{"formula": "In4Ga3AlN8", "sg": "Pm", "xc": "GFN1-xTB (tight binding)", "bulk elastic modulus [GPa]": 87}
{"formula": "Co3Fe", "sg": "Pm-3m", "xc": "SevenNet-0 (machine-learned potential)", "bulk elastic modulus [GPa]": 200}
{"formula": "rhombohedral Pb7S2Se5", "sg": "#166", "xc": "MACE-MPA-0 (machine-learned potential)", "bulk elastic modulus [GPa]": 45}
{"formula": "tetragonal In3PAs2", "sg": "#119", "xc": "PBE", "bulk elastic modulus [GPa]": 52}
{"formula": "fcc Ir", "sg": "Fm-3m", "xc": "LDA", "bulk elastic modulus [GPa]": 407, "experiment": "bulk modulus = 370 GPa (polycrystal, 298 K)"}
{"formula": "trigonal Ga3P2As", "sg": "#156", "case": "lattice fixed to that of In3P2As", "xc": "PBE", "bulk elastic modulus [GPa]": 18}
{"formula": "tetragonal NaSr2CBr", "sg": "#99", "xc": "PET-MAD-S 1.6 (machine-learned potential)", "bulk elastic modulus [GPa]": 21}
{"formula": "PbCrO3", "sg": "Pm-3m", "xc": "PBE", "remark": "not the ground state", "bulk elastic modulus [GPa]": 178, "experiment": "bulk modulus = 60 GPa (powder, 300 K, synchrotron X-ray diffraction in a diamond-anvil cell with neon)"}
{"formula": "fcc elemental lithium", "xc": "optB88-vdW", "bulk elastic modulus [GPa]": 14, "experiment": "Li (phase not stated): bulk modulus = 12 GPa (195 K, cubic, from single-crystal elastic constants)"}
{"formula": "hexagonal HfWN2", "sg": "#187", "xc": "PET-OMat-S (machine-learned potential)", "bulk elastic modulus [GPa]": 307}
{"formula": "WRu3", "sg": "Pmmm", "xc": "LDA", "bulk elastic modulus [GPa]": 362}
{"formula": "orthorhombic MgZnSiO4", "sg": "#74", "xc": "rigid-ion Morse (force field)", "bulk elastic modulus [GPa]": 177}